Simulation summary

NaAgH2O2 (space group Pma2), (010) in-plane biaxial strain of +1.2% | vdW-DF-cx (remark: doubtful) | orientationally averaged effective hole mass (harmonic average): 2.420 m_e
Ni3Cu3Sn2 (space group Pm), -1.5% uniaxial strain along [001] | DFT-PBEsol | V/N: 13.0 Å^3/atom
LiBiHf2O6 (space group P4/mmm) | DFT-r2SCAN | effective mass of electrons: 0.47 m_e
CsY2CAs (space group P4mm) | DFT-PBE | lattice constant a: 4.796 Å | unit-cell parameter c: 7.624 Å | density ρ: 3.765 g/cm³ | average nearest-neighbor distance: 2.741 Å | minimum first-shell coordination distance d_min of Cs: 3.432 Å | maximum first-shell Cs–neighbour separation r_max: 3.432 Å
gamma-Si3N4 | DFT-PBE | density ρ: 3.912 g/cm³ | average nearest-neighbor distance: 1.822 Å | lattice constant a: 7.810 Å | minimum nearest-neighbour distance for Si: 1.792 Å; vs observed: density = 4.03 g/cm³ (γ, spinel), a = 7.8 Å (γ, powder, X-ray diffraction)
SnF2Br2 (space group Cmmm) | PET-OMAD-S+D3(BJ) (machine-learned potential) (remark: without LO-TO splitting) | top zone-centre optical mode: 426 1/cm
PtGe4 (space group P4/nbm) | DFT-PBEsol | ΔH_f: -0.15 eV per atom
K2TaNbO6 (space group P4mm), -1% biaxial strain in the (001) plane | DFT-PBE | perpendicular strain ε_⊥ along the (001) normal: 1.551 %
grattarolaite (Fe3PO7) (space group R3m), (0001) in-plane biaxial strain of -2.4% | LDA+U (remark: not the ground state; doubtful) | effective mass of electrons: 2.43 m_e
NiInSi (space group I4mm) | DFT-PBE (remark: doubtful: it includes the strain energy of another functional's geometry) | ΔH_f: 0.05 eV per atom
1T-PtSe2 (space group P-3m1), (0001) in-plane biaxial strain of +0.5% | DFT (LDA) | density of states within about 0.2 eV of the Fermi energy: 0.252 states/eV per atom | ⟨v_F⟩: 4.902 10⁵ m/s
Sr2Y2Ni4O11 (space group Cmmm) | PBE+U | net magnetization: 0.21 μB/atom
Rb2Pd3S4 (space group Fddd) | DFT-HSE06 | computed band gap: 2.50 eV
ordered W0.2Mo0.8 (space group Fmmm), (001) in-plane biaxial strain of +2% | EAM (force field) | V/N: 16.1 Å^3/atom
cubic CsPbCl3 (space group Pm-3m) | DFT (LDA) | orientationally averaged effective hole mass (harmonic average): 0.138 m_e | G_H: 10.84 GPa | Young's modulus (Voigt–Reuss–Hill average): 28.99 GPa | C11: 71.35 GPa | C12: 8.93 GPa; vs observed: shear modulus = 5.67 GPa (cubic perovskite, 323 K, Hill average of single-crystal constants, pulse ultrasonic elastic constants)
YNi2B2C (space group I4/mmm), (001) in-plane biaxial strain of -2% | vdW-DF-cx | V/N: 10.4 Å^3/atom
CeS (space group Fm-3m) | PBE+D3 | V/N: 22.5 Å^3/atom; vs observed: volume = 24.11 Å³/atom (diffraction)
TaSiGeC (space group R3m) | LAK | computed band gap: 0.00 eV
HfZrSe4 (space group P-3m1), +2% biaxial strain in the (0001) plane | GW (G0W0@PBE) | computed minimum direct energy gap: 1.617 eV
K5LiS6 (space group Amm2) | DFT-PBE (remark: doubtful: the result may have an error that comes from the set-up or the analysis) | effective mass of electrons: 0.56 m_e
ordered Ga0.5Al0.5Sb (space group R3m) | DFT-PBE | density ρ: 4.686 g/cm³ | average nearest-neighbor distance: 2.694 Å | lattice constant a: 4.402 Å | unit-cell parameter c: 21.55 Å | average of the 4 shortest interatomic distances from the Sb site: 2.695 Å
GeTe, isolated sheet | DFT-PBEsol | average nearest-neighbor distance: 2.698 Å | vertical height h between the lowest and highest atoms: 3.034 Å | lattice constant a: 4.168 Å | b: 4.233 Å | average of the 3 shortest interatomic distances from the Te site: 2.806 Å
Au, at 2.5 GPa | DFT-r2SCAN | V/N: 17.3 Å^3/atom; vs observed: Au (Fm-3m) at ambient pressure: volume = 16.96 Å³/atom (diffraction)
CdSe (space group P63mc), at the lattice parameters of CdS | BLYP | computed band gap: 0.68 eV; vs observed: unstrained CdSe (hexagonal, P63mc): band gap = 1.75 eV